{"formula": "CaC₂", "sg": "I4/mmm", "lab value": "formation enthalpy -62.7 kJ/mol, or -0.217 eV/atom (298 K)", "xc": "DFT (r2SCAN)", "formation energy [eV/atom]": -0.13}
{"formula": "antifluorite K2Se", "sg": "Fm-3m", "lab value": "formation enthalpy -373 kJ/mol (CaF2 structure (C1), 298 K)", "xc": "DFT (PBEsol)", "formation energy [eV/atom]": -1.09}
{"formula": "AlB2-type YB₂", "xc": "DFT (PBEsol)", "formation energy [eV/atom]": -0.63}
{"formula": "tetragonal Cd₃P₂", "lab value": "formation enthalpy -27.4 kcal/mol (298 K)", "xc": "optB88-vdW", "formation energy [eV/atom]": -0.06}
{"formula": "Li₂SO₄·H₂O", "sg": "P2₁", "lab value": "formation enthalpy -411.57 kcal/mol for Li2SO4(H2O) (298 K)", "xc": "optB86b-vdW", "formation energy [eV/atom]": -1.71}
{"formula": "chalcopyrite LiInTe2", "sg": "I-42d", "xc": "vdW-DF-cx", "formation energy [eV/atom]": -0.56}
{"formula": "rutile MgF₂", "sg": "P4₂/mnm", "lab value": "formation enthalpy -1124.2 kJ/mol, or -3.8839 eV/atom (298 K)", "xc": "r2SCANh", "formation energy [eV/atom]": -3.88}
{"formula": "BiMnO3", "sg": "C2/c", "xc": "optB88-vdW", "formation energy [eV/atom]": -1.64}
{"formula": "Ba6SbB3S12", "sg": "P21/c", "xc": "PBE0", "formation energy [eV/atom]": -1.57}
{"formula": "α-CdSO₄", "lab value": "formation enthalpy -933 kJ/mol (orthorhombic, 298 K)", "xc": "rVV10", "formation energy [eV/atom]": -1.43}
{"formula": "C40 VSi₂", "lab value": "formation enthalpy -112 kJ/mol (give or take 0.021, by high-temperature calorimetry)", "xc": "hybrid DFT (HSE06)", "formation energy [eV/atom]": -0.53}
{"formula": "W10O29", "sg": "P2/m", "lab value": "formation enthalpy -16200 kJ/mol for W20O58 (monoclinic)", "xc": "HSE06, corrected for spin-orbit coupling", "formation energy [eV/atom]": -2.10}
{"formula": "BaCoF₄", "sg": "Cmc2₁", "xc": "B3LYP", "formation energy [eV/atom]": -3.39}
{"formula": "Zn2Mo3O8", "sg": "P63mc", "xc": "SCAN", "formation energy [eV/atom]": -2.00}
{"formula": "Th3P4-type Nd₃Te₄", "xc": "hybrid DFT (HSE06)", "formation energy [eV/atom]": -1.68}
{"formula": "D03-ordered Fe₃Al", "lab value": "formation enthalpy -78 kJ/mol (assessed experimental data)", "xc": "hybrid DFT (HSE06)", "formation energy [eV/atom]": -0.11}
{"formula": "tetragonal LaC₂", "lab value": "formation enthalpy -17 kcal/mol, or -0.246 eV/atom (298 K)", "xc": "r2SCAN+D4", "formation energy [eV/atom]": -0.33}
{"formula": "Cr₇C₃", "sg": "Pnma", "lab value": "formation enthalpy -149.2 kJ/mol (298 K, adiabatic oxygen combustion calorimetry)", "xc": "rev-vdW-DF2", "formation energy [eV/atom]": -0.15}
{"formula": "PtHg2", "sg": "P4/mmm", "lab value": "formation enthalpy -5.5 kcal/mol", "xc": "vdW-DF3-opt2", "formation energy [eV/atom]": -0.03}
{"formula": "HoPt₃", "sg": "Pm-3m", "case": "on the r2SCAN structure", "xc": "RPA", "formation energy [eV/atom]": -1.09}
{"formula": "ReB₄", "sg": "P6₃/mmc", "xc": "DFT (PBEsol)", "formation energy [eV/atom]": -0.22}
{"formula": "AlAs", "lab value": "formation enthalpy -116.3 kJ/mol, or -0.6027 eV/atom (298.15 K)", "xc": "vdW-DF3-opt2", "formation energy [eV/atom]": -0.52}
{"formula": "rocksalt SrSe", "lab value": "formation enthalpy -92.2 kcal/mol (298 K)", "xc": "DFT (PBEsol)", "formation energy [eV/atom]": -2.08}
{"formula": "BaFe₂Se₃", "sg": "Pnma", "xc": "vdW-DF2", "formation energy [eV/atom]": -0.91}
{"formula": "Cr2SiO4", "sg": "Fddd", "xc": "hybrid DFT (HSE06)", "formation energy [eV/atom]": -2.35}
{"formula": "Sr2Si5N8", "sg": "Pmn21", "xc": "DFT (PBE)", "formation energy [eV/atom]": -1.16}
{"formula": "zircon-type ZrSiO₄", "lab value": "formation enthalpy -2033.4 kJ/mol (zircon)", "xc": "revTPSS", "formation energy [eV/atom]": -3.19}
{"formula": "LaAu₂Ge₂", "sg": "I4/mmm", "xc": "HSEsol", "formation energy [eV/atom]": -0.69}
{"formula": "antifluorite Mg₂Pb", "lab value": "formation enthalpy -12.5 kcal/mol (298 K)", "xc": "OFR2", "formation energy [eV/atom]": -0.12}
{"formula": "B2 TiOs", "xc": "revPBE", "formation energy [eV/atom]": -0.69}
{"formula": "RuGa₂", "sg": "Fddd", "lab value": "formation enthalpy -123 kJ/mol (give or take 0.017, by direct synthesis calorimetry)", "xc": "r2SCAN+D4", "formation energy [eV/atom]": -0.47}
{"formula": "CoP₂", "sg": "P2₁/c", "xc": "revTPSS", "formation energy [eV/atom]": -0.57}